NaCl-type ThSb / r2SCAN+rVV10 / magnetic moment per atom: 0.00 μB/atom
hexagonal LiBH4 [#173] / r2SCAN meta-GGA / formation enthalpy: -0.34 eV atom⁻¹; vs experiment: LiBH4 (Pnma): formation enthalpy -190.8 kJ/mol, or -0.3296 eV/atom (298 K)
orthorhombic KPd4P2 [#65] / r2SCAN+rVV10 / formation enthalpy: -0.47 eV atom⁻¹
rhombohedral Li2CoGaGe [#160] / a learned potential, on a structure that the potential relaxed and DFT didn't / MLIP-relaxed volume (no DFT relaxation): 13.19 Å^3/atom / ΔE_f with both energy and relaxation from an ML potential instead of DFT: -0.057 eV atom⁻¹ / machine-learned force field energy above the hull of competing phases (MLFF-optimised geometry, not optimised by DFT): 294 meV/atom
monoclinic NaLi2Cl3 [#14] / DFT (PBEsol) / ρ_calc: 1.80 g/cm^3
Ag4P2O7 [C2] / r2SCAN meta-GGA / magnetic moment per atom: 0.00 μB/atom
tetragonal RbCeSe4 [#125] / r2SCAN meta-GGA / ρ_calc: 5.00 g/cm^3 / ΔE vs. competing phases: 29 meV/atom / cohesion energy: 3.84 eV atom⁻¹
hexagonal Cs2Pt [#194], NM calculation / r2SCAN meta-GGA / formation enthalpy: -0.08 eV atom⁻¹
Na2CrAs2 [I-42d] / r2SCAN meta-GGA / magnetic moment per atom: 0.40 μB/atom
TiF4 [I4/mmm] / r2SCAN meta-GGA / formation enthalpy: -3.57 eV atom⁻¹; vs experiment: TiF4 (Pnma): formation enthalpy -3.41 eV/atom (298 K)
orthorhombic CsCaBi [#62] / r2SCAN+rVV10 / calculated bandgap: 1.74 eV
orthorhombic TlVWO6 [#46] / r2SCAN meta-GGA / formation enthalpy: -2.20 eV atom⁻¹
chalcopyrite CdGeAs2 [I-42d] / HSE06 hybrid DFT / calculated smallest valence-to-conduction band separation at the same k-point: 0.44 eV; vs experiment: band gap 0.53 eV
trigonal Tl3V2Br9 [#164] / r2SCAN+U+rVV10 / formation enthalpy: -0.98 eV atom⁻¹
orthorhombic HfZrNi2 [#38] / DFT (PBEsol) / ρ_calc: 10.09 g/cm^3 / density of states at the Fermi level: 0.60 per eV per atom
monoclinic MoP4 [#15] / r2SCAN+rVV10 / magnetic moment per atom: 0.00 μB/atom
rhombohedral La2CoCrO6 [#148] / r2SCAN+U / highest magnetic moment on any atom: 2.38 Bohr magnetons / net magnetization: 0.31 T / min(E_non-FM) − E_FM: 23 meV per magnetic atom
GdTiO3 [Pnma] / r2SCAN+U / mean atomic volume: 11.9 Å^3/atom
orthorhombic CoNi2H2 [#71] / r2SCAN meta-GGA / highest magnetic moment on any atom: 1.77 Bohr magnetons / net magnetization: 0.00 T / modulus of the electron spin polarization P(E_F): 0.0 % / min(E_non-FM) − E_FM: -50.1 meV per magnetic atom
triclinic Na2NiGaO4 [#2] / r2SCAN+U / mean atomic volume: 10.0 Å^3/atom
hexagonal Li2O2 [#194] / r2SCAN+U / ρ_calc: 2.39 g/cm^3; vs experiment: density 2.31 g/cm³ (hexagonal, 298 K)
PtC2O2Cl2 [P-1] / r2SCAN+D4 / formation enthalpy: -0.74 eV atom⁻¹
VS [P63/mmc] / DFT (PBE) / ρ_calc: 5.20 g/cm^3 / ΔE vs. competing phases: 75 meV/atom / cohesion energy: 5.12 eV atom⁻¹ / density of states at the Fermi level: 0.76 per eV per atom; vs experiment: VS (phase not stated): density 4.89 g/cm³
orthorhombic BaCdSe2 [#62] / r2SCAN+rVV10 / ρ_calc: 5.72 g/cm^3 / ΔE vs. competing phases: 22 meV/atom / cohesion energy: 3.80 eV atom⁻¹
tetragonal KSrTe4 [#125] / r2SCAN meta-GGA / magnetic moment per atom: 0.00 μB/atom
trigonal MgAgAu [#164] / r2SCAN meta-GGA / magnetic moment per atom: 0.00 μB/atom
tetragonal CuFe2O2F4 [#136] / r2SCAN meta-GGA / ρ_calc: 4.80 g/cm^3 / ΔE vs. competing phases: 46 meV/atom / cohesion energy: 4.48 eV atom⁻¹
orthorhombic ScOF [#63] / HSE06 hybrid DFT / calculated bandgap: 6.53 eV
tetragonal Rb2NiMnBr6 [#127] / HSE06 hybrid DFT / HSE06 band gap: 2.75 eV
monoclinic AgAuF5 [#15] / r2SCAN meta-GGA / magnetic moment per atom: 0.00 μB/atom
monoclinic MnO(OH) [#7] / r2SCAN+U / highest magnetic moment on any atom: 3.40 Bohr magnetons / net magnetization: 1.39 T / min(E_non-FM) − E_FM: 7.8 meV per magnetic atom
trigonal CuNi2Cl7 [#147] / r2SCAN meta-GGA / highest magnetic moment on any atom: 1.57 Bohr magnetons / net magnetization: 0.10 T / min(E_non-FM) − E_FM: -7 meV per magnetic atom